Computed values

At the DFT-r2SCAN level, Zr₂V₃C₂N₃ in I4mm (remark: doubtful: it includes the strain energy of another functional's geometry) shows a formation energy of -1.1 eV/atom.
According to DFT-r2SCAN, SrCa₂Pd₃O₆ in P2/m (with the lattice vectors of SrCa₂Cu₃O₆) has a theoretical band gap of 0.0 eV.
According to HSE06@PBE, SiGe in Pm ([010] axis strained uniaxially by +0.8%) has a theoretical band gap of 0.8 eV. As measured, Si0.5Ge0.5 (alloy, amorphous) has an optical gap of 1.45 eV (film, hydrogenated a-Si,Ge:H, about 50 at.% Ge, glow discharge, Tauc plot).
At the DFT-r2SCAN level, SrTiNi2Zn in Amm2 (+1% biaxial strain in the (001) plane) shows a lattice constant a of 3.269 Å, a lattice constant b of 3.809 Å, a lattice constant c of 14.90 Å, a density of 5.697 g/cm³, a mean distance to the nearest neighbour of 2.484 Å and a shortest distance from Sr to its first shell of neighbours of 3.016 Å.
At the PET-OMat-S (machine-learned potential) level, CoNiGeSi in Pm (remark: without LO-TO splitting) shows a highest zone-center phonon frequency of 388 cm-1.
At the DFT-PBEsol level, rutile-type cobalt(II) fluoride ((001)-plane biaxial strain: -3%) shows a lattice constant a of 4.513 Å, a lattice constant c of 3.261 Å, a density of 4.847 g/cm³, a mean distance to the nearest neighbour of 1.951 Å, a shortest distance from F to its first shell of neighbours of 1.951 Å and a longest distance from F to its first shell of neighbours of 2.049 Å. In experiments on unstrained CoF2 (P42/mnm), the density is 4.46 g/cm³ (298 K). In experiments on unstrained CoF2 (rutile, P42/mnm), a = 4.695, c = 3.182 Å (300 K).
According to DFT-PBE, pyrite-type platinum diphosphide has a lowest optical phonon at the zone centre (negative if imaginary) of 125.0 cm⁻¹.
At the DFT-PBEsol level, RuTiSi₄ in R3̄m (with the lattice vectors of RuCoSi₄) shows a density of states within about 0.2 eV of the Fermi level of 0.502 states/eV per atom.
According to PET-MAD-S 1.6 (machine-learned potential), SrPSe₃ in P2₁/c has a volume of 27 Å³/atom. As measured, it has a volume of 26.68 Å³/atom (diffraction).
According to GW (G0W0 from PBE), silicon diselenide in P3̄m1 has a theoretical band gap of 1.0 eV. When SiSe2 (phase not stated) is measured, the band gap is 2.4 eV.
At the DFT-r2SCAN level, RuCu₉Al₂ in P3̄m1 shows a lattice constant a of 4.093 Å, a lattice constant c of 10.02 Å, a density of 8.305 g/cm³, a mean distance to the nearest neighbour of 2.477 Å, a shortest distance from Cu to its first shell of neighbours of 2.452 Å and a longest distance from Cu to its first shell of neighbours of 2.899 Å.
According to MACE-MPA-0 (machine-learned potential), B20 nickel monosilicide in P2₁3 (remark: without LO-TO splitting) has a highest zone-center phonon frequency of 359 cm-1. Measurements on NiSi (Pnma) find a highest zone-centre phonon of 398 cm⁻¹ (film, Raman scattering at room temperature).
According to DFT-r2SCAN, Sn3S2Te in P-3m1 (remark: without LO-TO splitting) has a highest zone-center phonon frequency of 218 cm-1.
According to r²SCAN+D3(BJ)-ATM, hexagonal gallium nitride ((0001)-plane biaxial strain: -0.75%) has a hole mass (harmonic mean over directions) of 0.478 m_e, an energy relative to the unstrained cell of 1.838 meV/atom and a mean in-plane stress, positive in tension of -3.510 GPa. As measured, unstrained GaN (P63mc) has a hole mass of 0.6 m_e (density-of-states).
According to PET-MAD-S 1.6 (machine-learned potential), Cd₅Se₄Te in I4̄m2 has a lowest optical phonon at the zone centre (negative if imaginary) of 32.91 cm⁻¹.
At the DFT-PBEsol level, Y2Sc3N5 in C2/m (+3% uniaxial strain along [100]) shows a lattice constant a of 11.18 Å, a lattice constant b of 3.263 Å, a lattice constant c of 8.075 Å, a density of 5.013 g/cm³, a mean distance to the nearest neighbour of 2.248 Å and a shortest distance from Y to its first shell of neighbours of 2.339 Å.
According to DFT-PBE, Pb₂AsNbO₆ in Amm2 has a density of 6.921 g/cm³, a mean distance to the nearest neighbour of 1.946 Å, a lattice constant a of 8.100 Å, a lattice constant b of 5.964 Å, a lattice constant c of 6.737 Å and a mean distance from the As site to its 2 nearest neighbours of 1.791 Å.
According to DFT-PBE, Mg₂YB₆ in Cmmm has a formation energy of -0.3 eV/atom.
At the AM05 level, ScTaPt2 in Amm2 (remark: doubtful: it includes the strain energy of another functional's geometry) shows a formation energy of -0.8 eV/atom.
According to DFT-r2SCAN, CoCu in P3m1 has a theoretical band gap of 0.0 eV.
At the DFT-PBE level, LiSnH3 in P4mm (remark: doubtful: it relaxed to a cell whose proportions differ from the given one's by over 8%) shows a formation energy of 0.2 eV/atom.
At the DFT-r2SCAN level, Ba₂SrIrO₆ in Fm3̄m ([001] axis strained uniaxially by -1%) (remark: not the ground state) shows a net magnetic moment of 0.3 μB/atom.
According to AM05, Sc₃InN₄ in R3̄m ([11̄00] axis strained uniaxially by +1.5%) has an energy relative to the unstrained cell of 2.726 meV/atom and a uniaxial stress, positive in tension of 5.195 GPa.
At the DFT-PBE level, RhPtAl2 in C2/m shows a density of states within about 0.2 eV of the Fermi level of 0.568 states/eV per atom and a mean Fermi velocity of 5.217 10⁵ m/s.